Calculated properties

## MoSn$_2$Te$_6$ (#12)
rev-vdW-DF2 results
average volume per atom: 29.5 Å³/atom

## MnFe$_2$Ni$_3$ (#123), -1% biaxial strain in the (001) plane
rSCAN results
DOS near E$_F$ (about ±0.2 eV): 0.557 states/eV per atom
spin polarisation near the Fermi level: -41.41 %
maximum atom-resolved spin moment: 3.370 μB

## YScGaN$_3$ (#156), +2% uniaxial strain along [11-20], other dimensions held
PBEsol results
remark: doubtful
electron effective mass m*: 0.35 m_e

## dolomite-type BaB$_2$TiO$_6$, +3% uniaxial strain along [0001]
LDA results
theoretical bandgap energy: 2.64 eV

## In$_3$Ga$_3$P$_5$As (#156)
GFN1-xTB (tight binding) results
remark: without LO-TO splitting
highest-frequency Γ mode without LO–TO splitting: 360 cm^-1

## In$_2$PSb (#160), at 8 GPa
LDA results
DOS near E$_F$ (about ±0.2 eV): 0.041 states/eV per atom

## CoPtSi$_2$ (#26), +2.25% shear strain between [100] and [010]
PBEsol results
DOS near E$_F$ (about ±0.2 eV): 0.231 states/eV per atom
strain energy per atom: 2.618 meV/atom
shear stress: 2.838 GPa

## HfNb$_2$MoN$_4$ (#10)
optB88-vdW results
DOS near E$_F$ (about ±0.2 eV): 0.268 states/eV per atom

## CrTi$_3$ZrN$_5$ (#107), -1.6% biaxial strain in the (001) plane
HSE06 results
magnetization M: 0.18 μB per atom

## CaPdF$_6$ (#148), -2% biaxial strain in the (0001) plane
PBEsol results
strain energy per atom: 1.733 meV/atom
average in-plane normal stress (+ tensile, − compressive): -0.474 GPa

## Zr2RuPtNi2Si4 (C222)
PBE results
DOS near E$_F$ (about ±0.2 eV): 0.500 states/eV per atom

## LuPtSn2 (P4/mmm)
PBE results
remark: doubtful: it includes the strain energy of another functional's geometry
E$_f$: -0.55 eV/atom

## Föppl-structure LiO, +1% uniaxial strain along [11-20], other dimensions held
PBEsol results
remark: doubtful
direction-averaged hole mass m$_h$ (harmonic mean): 2.691 m_e

## NbS$_2$, sheet, -3% uniaxial strain in its plane, at right angles to a shortest lattice vector
LDA results
vacuum work function: 6.35 eV

## Ir$_3$Ni$_3$GeSi$_2$ (#174), -2.25% biaxial strain in the (0001) plane, other dimensions held
PBE results
mean nearest-neighbour (NN) spacing: 2.308 Å
minimum first-shell coordination distance d$_{min}$ of Ir: 2.393 Å
maximum first-shell Ir–neighbour separation r$_{max}$: 2.956 Å

## trigonal BiLaO6Sc2 (P3m1), 2.5 GPa
PBE results
electron effective mass m*: 0.67 m_e

## wurtzite InN (P63mc), -2.25% biaxial strain in the (10-10) plane
LDA results
remark: without LO-TO splitting
highest-frequency Γ mode without LO–TO splitting: 595 cm^-1
experimental value: InN (F-43m): highest zone-centre phonon 457 cm⁻¹ (film, Raman scattering)

## Ca$_3$SiS (#156)
GW (G0W0@PBE) results
theoretical direct gap E$_g$,dir: 1.675 eV

## In$_4$GaPAs$_4$ (#107), +0.75% biaxial strain in the (001) plane
PBE results
ε$_⊥$ (normal to the (001) plane): -0.328 %

## orthorhombic CaCo5HfNi5 (Cmm2), -2.4% strain applied along the [010] axis
LDA results
cell length a: 4.748 Å
b-axis lattice constant: 7.914 Å
unit-cell edge length c: 7.729 Å
mass density: 9.226 g/cm^3
mean nearest-neighbour (NN) spacing: 2.363 Å
minimum first-shell coordination distance d$_{min}$ of Hf: 2.531 Å

## Ni$_2$Pd$_2$GeSi$_3$ (#6)
PET-OMat-S (machine-learned potential) results
lowest optical-branch frequency at the BZ center (negative for an imaginary mode): 109.1 cm^-1

## Sn$_5$MgO$_6$ (#99), +0.8% biaxial strain in the (001) plane
PBE+D3(BJ) results
direction-averaged hole mass m$_h$ (harmonic mean): 1.483 m_e
strain energy per atom: 1.017 meV/atom
average in-plane normal stress (+ tensile, − compressive): 1.306 GPa

## Mg$_3$FeSi$_2$O$_8$ (#26), +1.5% uniaxial strain along [010]
SevenNet-0 (machine-learned potential) results
strain energy per atom: 1.628 meV/atom
uniaxial stress (+ tensile, − compressive): 3.207 GPa

## CdHgS$_2$ (#156)
PBEsol results
Hill shear modulus: 16.46 GPa
VRH Young's modulus: 45.29 GPa
elastic stiffness c11: 84.75 GPa
elastic stiffness c12: 52.96 GPa
elastic stiffness c13: 44.33 GPa